Computed values

DFT-HSE06 predicts that a (100)-oriented surface of Na₄KI₅ (I4/mmm) (film 9.3 angstroms in thickness) has a computed VBM–CBM gap of 4.16 eV. vdW-DF-cx predicts that a (112̄0)-oriented surface of PtIrBa₆ (R3̄) (film 11.4 angstroms in thickness) has a computed VBM–CBM gap of 0.00 eV. CAM-B3LYP gives wurtz-stannite CdAg₂SiS₄ a computed VBM–CBM gap of 5.08 eV. As measured, it has a band gap of 2.56 eV (powder, diffuse reflectance). HISS gives a (10-10) film of AuBi (about 12 Å thick, with Pb for the outermost Bi) a computed VBM–CBM gap of 0.00 eV. DFT-HSE06 predicts that a (010)-oriented surface of MoNb₃Ta (P1̄) (film 10.3 angstroms in thickness) has a computed VBM–CBM gap of 0.00 eV. DFT-PBEsol gives a (111)-oriented surface of Ru₆Hf₂C (Fm3̄m) (film 13.7 angstroms in thickness) a computed VBM–CBM gap of 0.00 eV. DFT-HSE06 gives the (110) surface of MgAgBi (F-43m) (7.0 Å film) a computed VBM–CBM gap of 0.00 eV. DFT-HSE06 predicts that the (110) surface of NbMo8 (I4/mmm) (20.0 Å film) has a computed VBM–CBM gap of 0.00 eV. r2SCAN+rVV10 gives Ni₂CoRhRu (Cm) a computed VBM–CBM gap of 0.00 eV. HSE06+D3(BJ) gives a two-dimensional structure of VTe₄ (P4/nbm) (layer number N = 1) a computed VBM–CBM gap of 0.00 eV. DFT-r2SCAN gives a (101̄0)-oriented surface of MnNbAs (P6̄2m) (film 5.6 angstroms in thickness) (remark: not the ground state) a computed VBM–CBM gap of 0.00 eV. DFT-r2SCAN gives Sc₂YN₃ (P2₁/m) a computed VBM–CBM gap of 0.41 eV.